{"formula": "Ti3WRu3Co", "sg": "P4mm", "xc": "LDA", "density of states within about 0.2 eV of the Fermi level [states/eV per atom]": 0.757, "spin polarisation near the Fermi level [%]": -7.96, "largest spin moment on one atom [μB]": 1.092}
{"formula": "Mn5MoSi2", "sg": "P-4m2", "xc": "r2SCAN", "remark": "doubtful: it includes the strain energy of another functional's geometry", "formation energy [eV per atom]": -0.03}
{"formula": "downeyite (SeO2)", "xc": "B3LYP", "calculated smallest direct gap [eV]": 5.638, "median energy of the optical transitions [eV]": 8.948}
{"formula": "C14H24CoN2O15P4", "sg": "C2/c", "xc": "rVV10", "volume [Å³ per atom]": 9.6, "measured": "volume 9.67 Å³/atom (293 K, diffraction)"}
{"formula": "Rb2LiI3Br6", "sg": "C2/m", "xc": "HSE06", "calculated smallest direct gap [eV]": 2.971, "hole mass (harmonic mean over directions) [m_e]": 2.320}
{"formula": "HgSnSeTe", "sg": "P63mc", "xc": "vdW-DF", "remark": "doubtful: it includes the strain energy of another functional's geometry", "formation energy [eV per atom]": -0.15}
{"formula": "InGa2Al3P6", "sg": "R3", "xc": "GFN1-xTB (tight binding)", "elastic constant C44 [GPa]": 28.35, "Poisson's ratio (Hill average)": 0.286, "Vickers hardness (empirical estimate) [GPa]": 5.311, "longitudinal speed of sound in a polycrystal [km/s]": 6.046, "transverse speed of sound in a polycrystal [km/s]": 3.308, "elastic Debye temperature [K]": 389.4}
{"formula": "InGaMgSe4", "sg": "R3m", "xc": "SCAN+rVV10", "volume [Å³ per atom]": 25.4}